Task: estimate the LDA result for Cd3HgZn2Te3Se3 [Cm].
Answer: ΔE<sub>f</sub> -0.42 eV per atom

Task: estimate the SOGGA result for the Rh-Cd-Au-Zn compound Rh<sub>2</sub>CdAu<sub>3</sub>Zn<sub>6</sub> [No. 107].
Answer: volume per atom 14.7 Å^3/atom

Task: estimate the rVV10+SOC result for barium tin telluride (BaSn<sub>2</sub>Te<sub>3</sub>) [No. 164] (remark: without LO-TO splitting).
Answer: highest optical phonon frequency at Γ 125 cm-1

Task: estimate the rev-vdW-DF2 result for vanadium silicide (VSi) [No. 198].
Answer: density of states within about 0.2 eV of the Fermi energy 0.514 states/eV per atom

Q: What does PBEsol give for ordered LiTa<sub>0.5</sub>Nb<sub>2.5</sub>O<sub>8</sub> [No. 1]?
A: The volume per atom is 11.4 Å^3/atom.

Task: estimate the HSE06 result for the Mg-Lu-In compound Mg<sub>2</sub>Lu<sub>3</sub>In [No. 164].
Answer: bulk elastic modulus 52 GPa

Q: What does PBEsol give for the Ti-Hg compound TiHg [No. 51] (lattice parameters set to TiAu values) (remark: without LO-TO splitting)?
A: The highest optical phonon frequency at Γ is 269 cm-1.

Task: estimate the MACE-MPA-0 (machine-learned potential) result for NaK3Br4 [Cmmm].
Answer: ΔE<sub>f</sub> -1.83 eV per atom

Task: estimate the r2SCAN result for the Ta-Cr compound TaCr<sub>2</sub> [No. 141].
Answer: volume per atom 13.6 Å^3/atom
In experiments on TaCr2 (P63/mmc), the volume is 14.11 Å³/atom (diffraction).

Q: What does r²SCAN-L give for molybdenum monocarbide (MoC) [No. 11]?
A: The density of states within about 0.4 eV of the Fermi energy is 0.510 states/eV per atom.

Q: What does r2SCAN give for ordered Ti<sub>1.5</sub>Zr<sub>0.5</sub>CAs [No. 156] (lattice parameters set to Ti<sub>3</sub>TaC<sub>2</sub>As<sub>2</sub> values)?
A: The phonon contribution to the basal-plane electrical resistivity at room temperature is 46.42 μΩ·cm, the ρ<sub>c</sub> (phonon-limited, 300 K) is 57.61 μΩ·cm, the electron-phonon coupling parameter is 0.760 and the electron MFP at room temperature is 2.778 nm.

Q: What does PBEsol give for CuGeSbTe [No. 160]?
A: The bulk elastic modulus is 58 GPa.

Q: What does revM11 give for Cl<sub>2</sub>ILi [No. 194]?
A: The calculated minimum direct band gap is 7.171 eV.

Q: What does HSE06 give for cobalt indium antimonide (CoInSb) [No. 216]?
A: The volume per atom is 19.0 Å^3/atom.

Task: estimate the rVV10 result for BiHTe [No. 2].
Answer: lowest zone-center optical phonon frequency (negative if imaginary) -25.63 cm-1

Q: What does rMS-RPBEl give for Cl<sub>2</sub>Fr<sub>3</sub>H [No. 164]?
A: The volume per atom is 47.7 Å^3/atom.

Q: What does PBEsol give for lithium yttrium scandium selenide (Li<sub>2</sub>YScSe<sub>4</sub>) [No. 10]?
A: The ΔE<sub>f</sub> is -1.66 eV per atom.

Q: What does r2SCAN give for lanthanum nickel antimonide (LaNiSb) [No. 194] (remark: without LO-TO splitting)?
A: The highest optical phonon frequency at Γ is 213 cm-1.

Task: estimate the PBEsol result for Cs2Cd2SnTe4 [C2/m] (-3% uniaxial strain along [100]).
Answer: volume per atom 36.2 Å^3/atom

Task: estimate the PBEsol on HSE06 bands with spin–orbit coupling result for MgCdS2 [R3m] (-0.75% biaxial strain in the (0001) plane).
Answer: electron mobility averaged over all directions at room temperature 283.2 cm²/Vs, electron mobility (strain-plane average, 300 K) 282.8 cm²/Vs, out-of-plane electron mobility at room temperature under in-plane strain 284.0 cm²/Vs, μ<sub>h</sub> (300 K, directional average) 19.77 cm²/Vs, μ<sub>p</sub> (∥ strained plane, avg., 300 K) 26.89 cm²/Vs and hole mobility perpendicular to the strained plane at room temperature 5.533 cm²/Vs

Task: estimate the rMS-RPBEl result for HfP2 [P6/mmm].
Answer: ΔE<sub>f</sub> -0.14 eV per atom

Task: estimate the MACE-MPA-0 (machine-learned potential) result for AsCu<sub>3</sub>O<sub>2</sub>Se<sub>2</sub> [No. 5].
Answer: lowest zone-center optical phonon frequency (negative if imaginary) 54.70 cm-1

Q: What does r2SCAN give for ordered Sr<sub>0.5</sub>Ca<sub>0.5</sub>ZnCl<sub>4</sub> [No. 82]?
A: The length of lattice vector a is 6.425 Å, the lattice parameter c is 14.18 Å, the crystallographic density D<sub>x</sub> is 3.075 g/cm3, the average distance from each atom to its closest neighbor is 2.390 Å, the minimum first-shell distance around Ca is 2.855 Å and the longest Ca bond length in the first coordination shell is 2.985 Å.

Q: What does OFR2 give for Ru2CuZn [P4mm]?
A: The density of states within about 0.2 eV of the Fermi energy is 0.497 states/eV per atom and the mean Fermi velocity ⟨v<sub>F</sub>⟩ is 4.437 10⁵ m/s.